Simulation summary

* Cd2 Mg3 Te6 Zn1 in P31m, #157: DFT (PBEsol) electron effective mass 0.11 electron masses
* Fe1 Ni1 Pt1 in P3m1, #156, (11$\bar{2}$0) face, 4.0 Å film: DFT (PBEsol) magnetic moment 1.4 μB per atom
* Cs1 I3 in Pnma, #62: DFT (PBEsol) volume 46 Å³ per atom; vs experiment: volume 47.45 Å³/atom (diffraction)
* In5P4As in I-4m2: DFT (PBE) (remark: doubtful: the gap is so narrow that the bands may be inverted) hole mass (harmonic mean over directions) 0.053 m_e
* Al2 Ge1 O7 Si1 in Cm, #8, point defect Sb$_\text{Si}$, 1 in 4: r2SCAN meta-GGA net spin moment of the cell 1 μB, largest spin moment on one atom 0.165 μB
* Al3 Co1 in Pm$\bar{3}$m, #221: EAM (force field) volume 14 Å³ per atom
* Au1 Cu1 Ge2 in P$\bar{3}$m1, #164: DFT (PBEsol) density of states within about 0.2 eV of the Fermi level 0.357 states/eV per atom, mean Fermi velocity 9.837 10⁵ m/s
* LaAuAl3 in I4mm, neutral Au vacancy, 25-atom cell: DFT (PBEsol) density of states within about 0.4 eV of the Fermi level 0.350 states/eV per atom
* Hf1 N3 Nb1 Ti1 in Imm2, #44, point defect V$_\text{N}$[0] (site 2 of 3), 30-atom cell, from the pure elements: DFT (PBEsol) (remark: doubtful) formation energy 2.9 eV
* As1 In1 in Cmc2$_{1}$, #36, under +1.2% of biaxial strain in the (11-20) plane: DFT-LDA lattice constant a 4.193 Å, lattice constant b 7.464 Å, lattice constant c 7.085 Å
* Ni1 Pd1 Si2 in P2$_{1}$/m, #11, (001) face, 11.7 Å film: rev-vdW-DF2 (remark: doubtful: it includes the strain energy of another functional's geometry) surface energy 1.9 J/m²
* rhombohedral GeSe in R3m: HSE06 hybrid DFT computed widest gap near the Fermi level 0.347 eV, computed gap between filled and empty levels 0.347 eV; vs experiment: GeSe (orthorhombic): band gap 1.2 eV (approximate value)